DFT (PBE) run on barium hydride chloride (P4/nmm), (100) surface, film 11.1 angstroms in thickness finished: surface energy = 0.4 J/m2
MACE-MPA-0 (machine-learned potential) run on AlAsGaInSb2 (Cm) finished: Voigt–Reuss–Hill shear modulus = 24.47 GPa, VRH-averaged elastic modulus E = 63.12 GPa, maximum zone-centre phonon frequency ω_max of the modelled cell = 314.5 cm⁻¹, ΔH_mix relative to Ga2AlAsSb2 (Cm) and In2AlAsSb2 (Cm) = -5.300 meV/atom, isotropic Poisson ratio (VRH) = 0.290, HV (empirical estimate) = 3.695 GPa
DFT (PBE) run on Ag2As2S3Te2Se (Cm) finished: mean nearest-neighbour (NN) distance of tellurium for a coordination number of 4 = 2.785 angstrom, mean nearest-neighbour (NN) distance of selenium for a coordination number of 4 = 2.727 angstrom
r2SCAN+D3(BJ) run on HfPtS2Se2 (Pm) finished: average layer-to-layer distance = 5.954 angstrom
r2SCAN+D3(BJ) run on ZnBi intermetallic (Pbca), (010) surface, film 7.9 angstroms in thickness (remark: doubtful: it includes the strain energy of another functional's geometry) finished: surface energy = 0.3 J/m2
optB88-vdW run on CHf2N3Ti2 (R-3m), neutral C monovacancy (V_C), cell size N_atoms = 32 finished: N(E) within ~0.4 eV of EF = 0.321 states/eV per atom
DFT (PBEsol) run on mercury zinc telluride (Hg4ZnTe5) (Cm), neutral Te monovacancy (V_Te) (site 2 of 5), cell size N_atoms = 30 finished: mean outward displacement of first-shell atoms from the defect site = -0.108 angstrom, greatest distance moved by any host atom = 1.925 angstrom
PET-OMat-S (machine-learned potential) run on SiGe (Cm), Ga substituting for Si (site 2 of 6), 1 in 18 finished: energy of substitution = 0.3 eV
PBE+D3(BJ) run on MoSSe (C2/m), sheet, 2 layers finished: energy of cleavage = 0.6 J/m2
DFT (PBE) run on PdAuSn2 intermetallic (P-3m1), (10-10) surface, film 7.3 angstroms in thickness finished: average nearest-neighbour interatomic distance = 2.728 angstrom, slab thickness between the outermost nuclei = 5.642 angstrom, minimum atomic pair distance r_min = 2.711 angstrom
DFT (PBEsol) run on AsGa3PSb (Imm2) finished: K0 = 66 GPa
DFT (PBEsol) run on GePd2Si (Pmn2_1), (100) surface, film 5.2 angstroms in thickness finished: surface energy = 1.4 J/m2
DFT (PBEsol) run on marcasite-type ruthenium diantimonide, Pb substitutional on Sb (Pb_Sb), 1 out of 16 finished: unit cell dimension a = 5.988 angstrom, cell parameter along the b axis = 6.667 angstrom, c-axis length = 3.182 angstrom, doped-site bond distance d_avg, averaged over the 6 nearest neighbours = 2.919 angstrom, relative change in volume per atom = 0.818 %
DFT (PBEsol) run on strontium calcium niobium oxide (Sr5CaNb2O8) (I4/mmm) finished: theoretical density = 5.728 g/cm³, average nearest-neighbour interatomic distance = 2.404 angstrom, unit cell dimension a = 6.877 angstrom, c-axis length = 9.709 angstrom, mean nearest-neighbour (NN) distance of calcium for a coordination number of 6 = 2.364 angstrom, mean nearest-neighbour (NN) distance of strontium for a coordination number of 6 = 2.444 angstrom
DFT (PBEsol) run on SrFe2O3 (Cmmm), (100) surface, 7.7 Å film finished: surface energy = 0.8 J/m2
DFT (PBE) run on tin arsenide (Sn4As3) (R-3m) finished: unit cell dimension a = 4.149 angstrom, c-axis length = 36.81 angstrom, theoretical density = 6.352 g/cm³, average nearest-neighbour interatomic distance = 2.833 angstrom, minimum atomic pair distance r_min = 2.787 angstrom [experiment: a = 4.087, c = 36.045 Å (X-ray diffraction)]